Simulation summary

Formula	Space group	System	Theory	Remark	Result	experiment
GeSi2O6	C2	-	PBEsol	without LO-TO splitting	highest-frequency Γ mode without LO–TO splitting 1091 cm-1	-
NaCuSe	P4/nmm	+2% axial strain along [110] at fixed cross-section	LDA	without LO-TO splitting	highest-frequency Γ mode without LO–TO splitting 205 cm-1	-
wurtzite boron nitride	-	uniaxial strain ∥ [0001]: +2%	PBEsol	-	wavenumber of the lowest-lying optical phonon at the Brillouin zone centre (negative if imaginary) 465.6 cm-1; mean high-frequency relative permittivity 4.678	unstrained BN (zincblende, F-43m): electronic permittivity = 4.5
NaSbV2O6	P4mm	-	PBE+U	-	largest atomic spin magnetic moment 1.050 Bohr magnetons	-
Hf2ZrCP	R3m	-	PET-MAD-S 1.6 (machine-learned potential)	-	K0 131 GPa	-
MnFePt3Ni3	P4mm	-	PBE	-	E_f -0.2 eV per atom	-
Ga2BAs3	Imm2	-	MACE-MPA-0 (machine-learned potential)	without LO-TO splitting	highest-frequency Γ mode without LO–TO splitting 389 cm-1	-
cubic boron arsenide	F-43m	-	LDA	-	V/N 13 Å3/atom	volume = 13.63 Å³/atom (diffraction)
LiMn2AsO6	Cmm2	-	PBE+U	-	net magnetic moment μ 0.6 μB/atom	-
LuSbAs	C2	uniaxial strain ∥ [010]: +3%	PBEsol	-	unit-cell edge length a 5.737 Å; unit cell dimension b 5.806 Å; lattice parameter c 16.79 Å; D_calc 8.826 g/cm^3; mean NN distance 2.834 Å; d_min(As–first shell) 2.670 Å	-
Ti2N2O	Cmc21	-	LDA	doubtful: it includes the strain energy of another functional's geometry	E_f -2.0 eV per atom	-
TiVCN	P3m1	lattice fixed to that of TiNbCN	LDA (VWN)	-	electronic DOS in a window of about ±0.2 eV centered on the Fermi energy 1.105 states/eV per atom; average Fermi velocity 1.796 10⁵ m/s; largest atomic spin magnetic moment 0.000 Bohr magnetons	-